Au2BaAs2 (space group P2_1/m) was studied in r2SCAN, where its B0 equals 76 GPa. InCoTi2 (space group F-43m) was studied in SevenNet-l3i5 (machine-learned potential) (remark: without LO-TO splitting), where its maximum zone-center phonon frequency (no LO-TO splitting) equals 249 1/cm. Within HSE06, AlGa2As3 (space group I-4m2) (fixed Ga2AlP3 cell) is found to have a theoretical lowest direct bandgap of 2.178 eV. YHCl2 (space group P6_3/mmc) was studied in r2SCAN+D3(BJ), where its hole effective mass (harmonic mean over directions) equals 2.035 m_e, its VRH shear modulus G equals 19.47 GPa, its modulus of elasticity (Hill average) equals 48.18 GPa, its elastic constant C11 equals 116.8 GPa and its elastic constant C12 equals 28.17 GPa. Within SevenNet-l3i5 (machine-learned potential), Ni2La2GeAs (space group P-6m2) is found to have a B0 of 94 GPa. La2SbO2 (space group I4/mmm) was studied in SevenNet-l3i5 (machine-learned potential), where its lowest optical phonon frequency at Γ (imaginary shown as negative) equals 68.55 1/cm. Ti2Ge5C7 (space group R3m) was studied in HSE06, where its formation enthalpy equals 0.2 eV per atom. AlLa2Si2 (space group Immm) was studied in r2SCAN, where its lowest optical phonon frequency at Γ (imaginary shown as negative) equals 98.45 1/cm. Within HSE06, SnZrCa2N4 (space group P2/m) (6 GPa) is found to have a unit cell dimension a of 5.661 Å, a lattice constant b of 3.252 Å, a cell parameter along the c axis of 5.855 Å, a volumetric mass density of 5.662 g/cc, a mean nearest-neighbour distance of 2.268 Å and a d_min(Ca–first shell) of 2.418 Å. Within r2SCAN+rVV10, h-boron nitride (space group P6_3/mmc) (under biaxial strain of +1.2% in the (0001) plane) is found to have an atomic volume of 9 A^3/atom. Experimentally, unstrained BN (P63/mmc) has a volume of 9.04 Å³/atom (diffraction). Within AM05, NiAs-type barium monoxide (space group P6_3/mmc) (under biaxial strain of +1% in the (10-10) plane) (remark: without LO-TO splitting) is found to have a maximum zone-center phonon frequency (no LO-TO splitting) of 421 1/cm. Experimentally, unstrained BaO (Fm-3m) has a highest zone-centre phonon of 146 cm⁻¹ (infrared TO mode). Within PBEsol, ZnLiKO2 (space group P3m1) is found to have a static k value of 10. Within PET-OMat-S (machine-learned potential), W2HfTa3 (space group P4/mmm) is found to have a lowest optical phonon frequency at Γ (imaginary shown as negative) of 54.34 1/cm. TaBaNO2 (space group P4mm) was studied in HSE06, where its unit cell dimension a equals 4.046 Å, its cell parameter along the c axis equals 4.332 Å, its volumetric mass density equals 8.531 g/cc and its mean nearest-neighbour distance equals 2.117 Å. Pt2Ge (space group I4/mmm) (on the lattice of Pt2Si) was studied in TASK, where its electronic density of states near the Fermi level (within about 0.2 eV) equals 0.222 states/eV per atom and its average electron speed at the Fermi level equals 11.90 10⁵ m/s. CuMn (space group P4/mmm) was studied in HSE06, where its atomic volume equals 14 A^3/atom. Within r2SCAN+rVV10, D022-Mn3Ga (space group I4/mmm) (-2% uniaxial strain along [001]) is found to have an atomic volume of 13 A^3/atom. Within M11-L, PdNaCsH2 (space group I4mm) (remark: doubtful: the gap is so narrow that the bands may be inverted) is found to have an effective mass of electrons of 0.60 m_e. Within LDA, Sr2SCl2 (space group R-3m) is found to have an atomic volume of 27 A^3/atom. PtHf3Se8 (space group P-3m1) (under biaxial strain of +1.6% in the (0001) plane) was studied in MS-B86bl, where its theoretical bandgap equals 0.4 eV. Within HSEsol, SnBa2Ge (space group Amm2) (under biaxial strain of +2.25% in the (001) plane) is found to have an atomic volume of 36 A^3/atom. Within r2SCAN+D3(BJ)-ATM, IrLiS2 (space group P-3m1) (remark: without LO-TO splitting) is found to have a maximum zone-center phonon frequency (no LO-TO splitting) of 347 1/cm. Within LDA, Al4GaSb5 (space group I-4m2) is found to have a formation enthalpy of -0.1 eV per atom. Within M06-HF, Al5P3As2 (space group Imm2) is found to have a theoretical bandgap of 5.9 eV.